Compound, Symmetry, System, Method, Result, experiment
In3 Li3 Mn2 O8, #115, -, r²SCAN+U, cell volume per atom 10.8 A^3/atom, -
Hf5 Ni1 Sb3, #193, temperature: 1600, PET-MAD, average coefficient of linear thermal expansion between 300 K and 1600 K from MD simulations using a universal machine-learning potential 12.6 ppm/°C; difference between the highest and lowest axial thermal expansion coefficients over 300–1600 K from molecular dynamics with a universal machine-learning potential 10.1 ppm/°C, -
F3 Mn1, #15, -, r²SCAN+U, ρ 3.69 g/cm3; energy above the lowest-energy combination of other phases -92 meV/atom, "density 3.701 g/cm³ (monoclinic, VF3 type, powder, 291 K, X-ray diffraction)"
F1 Fe1 O1, #59, -, HSE06, computed min. direct gap 3.62 eV, -
RbSbTe2, R-3m, -, r²SCAN+rVV10, mh* along the heaviest direction 11.74 mₑ; density of states effective mass of holes mdh 8.05 mₑ; separation ΔE between the top valence band and the next lower band at the hole band edge 0.84 eV; smallest separation ΔE_min to the next band for near-edge hole states 0.47 eV, -
Cl1 S1 Ta1, #157, -, r²SCAN+rVV10, cell volume per atom 20.4 A^3/atom, -
TlF3, Pm-3m, -, r2SCAN, bulk modulus K 81 GPa, -
F6 Sn1 Zr1, #225, -, G0W0 with spin-orbit coupling, computed band gap Eg 7.53 eV, -
Ag1 Cl6 Cu1 K2, #14, -, r²SCAN+rVV10, cell volume per atom 23.7 A^3/atom, -
Cl6 Ni1 Rb2, #225, -, r²SCAN+rVV10, ΔHf -1.50 eV atom⁻¹, -
As3 Cs6 In1, #11, -, r²SCAN+rVV10, cell volume per atom 39.0 A^3/atom, volume 39.83 Å³/atom (diffraction)
Lu1 Os1, #225, non-spin-polarized, r2SCAN, cell volume per atom 21.3 A^3/atom, -
Sr6N3H2Br, P-3m1, -, r²SCANh, computed band gap Eg 2.83 eV, -
As1 Fe2 S3, #6, -, r2SCAN, ΔHf -0.41 eV atom⁻¹, -
CoBO3, R-3c, -, r²SCAN+U, spin polarisation of the current along its most favourable direction 0.0 %; maximal altermagnetic spin-splitting energy 0.00 eV; average AM spin splitting 0.000 eV, -
scheelite-type YVO4, #88, -, r2SCAN, cell volume per atom 11.8 A^3/atom, YVO4 (I41/amd): volume 13.28 Å³/atom (diffraction)